In experiments on SnS2 (P-3m1), the formation enthalpy is -167 kJ/mol (298 K). berndtite (tin(IV) sulfide) (space group P3̄m1) was studied in r²SCAN, corrected for spin-orbit coupling, where its ΔH_f equals -0.5 eV per atom.
In the lab, InBr (Cmcm) shows a band gap of 2.13 eV (an indirect exciton gap, at 2 K, by wavelength-modulated absorption, on a single crystal). Within PBEsol, indium(I) bromide (space group Cmcm) is found to have a calculated energy band gap of 0.6 eV.
Experiment gives C (Fd-3m) a zone-centre LO phonon of 39.96 THz, or 1333 cm⁻¹ (diamond). diamond (carbon) was studied in MS2 (remark: the same as without the splitting, since it has no polar mode), where its ω_max(Γ) with LO-TO splitting equals 1366 cm^-1.
Within PBE0, cubic rubidium hexaiodotellurate is found to have a ΔH_f of -0.8 eV per atom.
L21 Pd₂ZrSn was studied in BEEF-vdW, where its ΔH_f equals -0.7 eV per atom.
Measurements on Re2Al (I4/mmm) find a = 2.98, c = 9.58 Å (powder). Re2Al (space group I4/mmm) was studied in r²SCAN, where its cell length c equals 9.553 Å.
In experiments on Ni3P (I-4), a = 8.95, c = 4.385 Å (diffraction). nickelphosphide (trinickel phosphide) was studied in vdW-DF3-opt2, where its a-axis length equals 8.912 Å and its cell length c equals 4.354 Å.
As measured, Sr(NO3)2 (Pa-3) has a shear modulus of 13.8 GPa (298 K, Hill average of single-crystal elastic constants), a Young's modulus of 36 GPa (298 K, Hill average of single-crystal elastic constants), a Poisson's ratio of 0.347 (293 K, Hill average of single-crystal elastic constants), a C11 of 42.55 GPa (cubic, single crystal, 293 K) and a C12 of 29.21 GPa (cubic, single crystal, 293 K). strontium nitrate (space group Pa3̄) was studied in r²SCAN+D4, where its shear modulus (isotropic average) equals 14.7 GPa, its E (polycrystalline average) equals 39.1 GPa, its effective isotropic Poisson ratio equals 0.333, its elastic stiffness c11 equals 50.9 GPa, its elastic stiffness c12 equals 33.3 GPa and its elastic stiffness c13 equals 33.3 GPa.
Measurements on Ti2O3 (R-3c) find a cohesive energy of 6.641 eV per atom (heats of formation). Within r²SCAN+rVV10, alpha-titanium sesquioxide is found to have a cohesive energy of 6.90 eV per atom.
pyromorphite (lead chlorophosphate) was studied in RPBE, where its electronic part of the relative permittivity (ε_el) equals 4.06.
Experiment gives CaB6 (Pm-3m) a bulk modulus of 170 GPa (powder, synchrotron XRD in a diamond anvil cell at room temperature). calcium hexaboride (space group Pm3̄m) was studied in rVV10, where its bulk modulus K equals 151 GPa.
RbY(TeO₃)₂ (space group Pnma) (with r2SCAN cell and atomic positions) was studied in LC-ωPBE, where its calculated smallest direct gap equals 9.40 eV.
Experimentally, CuGaTe2 (I-42d) has a band gap of 1.18 eV (chalcopyrite). chalcopyrite CuGaTe2 (space group I-42d) (on the r2SCAN+rVV10 structure) was studied in CAM-B3LYP, where its calculated smallest direct gap equals 3.70 eV.
Within B3LYP, CaTe2O5 (space group P21/c) is found to have a calculated energy band gap of 5.3 eV.
Within rVV10, Hf2SnC MAX phase (space group P63/mmc) is found to have a ΔH_f of -0.7 eV per atom.
Within LDA, tetragonal magnesium hydride is found to have a calculated energy band gap of 3.4 eV.
As measured, BiSCl (Pnma) has a volume of 25.33 Å³/atom (diffraction). Within PBE+D3, demicheleite-(Cl) (bismuth sulfide chloride) is found to have a cell volume per atom of 25 Å³ per atom.
As measured, RbBr (Fm-3m) has a highest zone-centre phonon of 88 cm⁻¹ (film, far-infrared transmission). rock-salt RbBr (space group Fm-3m) was studied in r²SCAN+rVV10 (remark: without LO-TO splitting), where its highest optical phonon frequency at Γ equals 96 cm^-1.
palladium iodate (space group Pbca) (geometry optimized at the r²SCAN+rVV10 level) was studied in DD-r²SCANH with spin-orbit coupling, where its calculated smallest direct gap equals 3.41 eV.
La2O2Te (space group I4/mmm) was studied in r²SCAN+D4, where its calculated smallest direct gap equals 2.59 eV.
Ca₅(BO₃)₃F (space group Cm) (with r2SCAN cell and atomic positions) was studied in QSGW with the vertex, where its calculated energy band gap equals 8.6 eV.
In the lab, BeTe (F-43m) shows a cohesive energy of 661 kJ/mol, or 3.43 eV per atom (heats of formation). Within r²SCAN+rVV10, zinc-blende beryllium telluride is found to have a cohesive energy of 3.66 eV per atom.
In the lab, KOH (P21/c) shows a volume of 14.04 Å³/atom (diffraction). Within BLYP, potassium hydroxide (space group P2₁/c) is found to have a cell volume per atom of 16 Å³ per atom.
Within r²SCAN+D4, gamma-TiAl (space group P4/mmm) is found to have a cell volume per atom of 16 Å³ per atom.
Within r²SCAN0, EuZnGeS₄ (space group Fddd) is found to have a net spin moment of 0.5 μ_B/atom.
In the lab, RbTi2(PO4)3 (R-3c) shows a = 8.29, c = 23.53 Å (295 K, diffraction). RbTi₂(PO₄)₃ (space group R3̄c) was studied in PBE, where its a-axis length equals 8.440 Å and its cell length c equals 23.795 Å.
In experiments on Bi2MnTe4 (R-3m), a = 4.334, c = 40.931 Å (room-temperature powder XRD). Within PBE+D3, manganese bismuth telluride (space group R3̄m) (remark: D3 may have made this false) is found to have an a-axis length of 4.277 Å and a cell length c of 40.335 Å.
When GdPd3 (Pm-3m) is measured, a = 4.085 Å (304 K, X-ray diffraction). GdPd₃ (space group Pm3̄m) was studied in PBEsol, where its a-axis length equals 4.074 Å.
Within HSE06, zirconium triselenide (space group P2₁/m) is found to have a ΔH_f of -1.2 eV per atom.
Experimentally, FeGe (P6/mmm) has a = 5.002, c = 4.055 Å (hexagonal B35 (CoSn type)). hexagonal FeGe (space group P6/mmm) was studied in revPBE, where its a-axis length equals 4.985 Å and its cell length c equals 4.095 Å.
In the lab, Tl4PbTe3 (I4/mcm) shows a = 8.841 Å (tetragonal). Within rev-vdW-DF2, Tl₄PbTe₃ (space group I4/mcm) is found to have an a-axis length of 8.898 Å and a cell length c of 13.236 Å.
KY(TeO₃)₂ (space group Pnma) was studied in rVV10, where its ΔH_f equals -2.0 eV per atom.